Simulation summary

1. rhombohedral InSe(0001)/rhombohedral RbTmO₂(0001) heterojunction: r2SCAN+rVV10 with HSE06 band edges (remark: 4f levels left out) VBM of the film relative to the substrate -0.783 eV, CBM of the film relative to the substrate -4.78 eV
2. hexagonal AlN(112̄0)/4H SiC(112̄0) interface: r2SCAN+rVV10 work of separation (WoS) 4.65 J/m2, shortest interatomic distance across the interface 1.82 Å, interface dipole Δ -1.70 eV
3. P63/mmc La(0001) on Im-3m Mo(110), fit 3: r2SCAN+rVV10 work of separation (WoS) 3.12 J/m2, shortest interatomic distance across the interface 2.76 Å, work function of the film minus that of the substrate -1.33 eV
4. cubic KF(100)/tetragonal HgCdTe₂(100) [zincblende (110)] interface: r2SCAN+rVV10 work of separation (WoS) 0.221 J/m2, shortest interatomic distance across the interface 2.27 Å, interface dipole Δ -1.44 eV
5. NaCuS [P6₃/mmc, no. 194]: r²SCAN shear modulus G 29 GPa, E-modulus 73 GPa
6. (101̄4)-oriented NbW₉ surface [R3̄m, no. 166]: r²SCAN surface energy per unit area 3.79 J/m2
7. Al₂Si₃C₄O [Cmc2₁, no. 36]: r2SCAN+rVV10 total magnetic moment per atom 0.00 μB/atom
8. C16 Zr₂Ni: r²SCAN density ρ 7.29 g/cm^3, energy above the convex hull of competing phases -1 meV atom⁻¹, E_coh per atom 5.65 eV/atom, density of states at the Fermi energy 0.94 per eV per atom; vs expt.: density 7.234 g/cm³ (single crystal, 293 K)
9. 1L-GaS contacted by PdTe₂: r2SCAN+rVV10 with HSE06 band edges (remark: this method failed a lab check: a barrier's change between two contacts, against spectra) barrier height ΦBn 1.11 eV, barrier height ΦBp 2.16 eV
10. cubic NaI(100)/tetragonal CdZnTe₂(001) [zincblende (100)] interface: r2SCAN+rVV10 work of separation (WoS) 0.361 J/m2, shortest interatomic distance across the interface 3.17 Å, interface dipole Δ -0.854 eV
11. rock salt-structured TiC(001)/Nb(110) interface: r2SCAN+rVV10 interfacial cleavage energy 3.83 J/m2, metal–substrate work of adhesion Wa (not exceeding 2σ_metal) 3.83 J/m2, Young–Dupré contact angle 57.1 °, interface spacing 1.52 Å
12. Ti₄Pt₃Be₅ [Amm2, no. 38]: r²SCAN density ρ 8.88 g/cm^3, E_coh per atom 5.21 eV/atom, density of states at the Fermi energy 0.623 per eV per atom
13. A-type Y2O3 [P-3m1]: r²SCAN bulk modulus B 151 GPa; vs expt.: Y2O3 (Ia-3): bulk modulus 148.9 GPa (polycrystal, 99.7% dense, ultrasonic)
14. cubic SrF₂(111)/tetragonal SrMoO₄(101) heterojunction: r2SCAN+rVV10 with HSE06 band edges VBM of the film relative to the substrate -2.55 eV, CBM of the film relative to the substrate 1.34 eV
15. cubic NaF(100)/cubic ZrO₂(111) interface: r2SCAN+rVV10 work of separation (WoS) 0.603 J/m2, shortest interatomic distance across the interface 2.17 Å, interface dipole Δ -1.92 eV
16. cubic LaPt₂(100) deposited on cubic CaO(100): r2SCAN+rVV10 with HSE06 band edges (remark: this method failed a lab check: a barrier's change between two metals on one substrate) barrier height ΦBn 1.82 eV, barrier height ΦBp 3.50 eV
17. (100)-oriented Ti₃WO surface [Pm3̄m, no. 221]: r²SCAN surface energy per unit area 2.02 J/m2
18. cubic NbN(100)/cubic NdHg(100) interface: r2SCAN+rVV10 work of separation (WoS) 2.08 J/m2, shortest interatomic distance across the interface 2.45 Å, work function of the film minus that of the substrate 0.157 eV
19. tetragonal TaNi₂(001)/cubic MgO(100) interface: r2SCAN+rVV10 (remark: this method failed a lab check: work of separation) work of separation (WoS) 0.909 J/m2
20. Ag impurity in Cu: r²SCAN change in stacking fault energy per unit solute concentration -0.428 mJ/m² per at.%, stacking fault energy of the pure metal 51.1 mJ/m², solute misfit volume 6.21 Å^3
21. tetragonal WSi₂(101) deposited on rhombohedral Al₂O₃(0001): r2SCAN+rVV10 with HSE06 band edges (remark: this method failed a lab check: a barrier's change between two metals on one substrate) barrier height ΦBn 4.53 eV, barrier height ΦBp 3.67 eV
22. P-31m Ta2N(10-10) on R3m InGaZnO4(11-20): r2SCAN+rVV10 shortest interatomic distance across the interface 1.90 Å, interface dipole Δ 0.299 eV
23. Ta₃Re₂CoSi₂B [P6̄2m, no. 189]: r²SCAN (remark: the magnetic order is undecided) maximum local magnetic moment 1.50 μB, magnetisation μ0M 0.00 T, Fermi-level spin polarization magnitude 0.00 %, ferromagnetic stabilization energy relative to the lowest competing magnetic order -3 meV per magnetic atom
24. cubic TaC(100)/cubic BeSe(100) interface: r2SCAN+rVV10 shortest interatomic distance across the interface 1.74 Å, interface dipole Δ -0.903 eV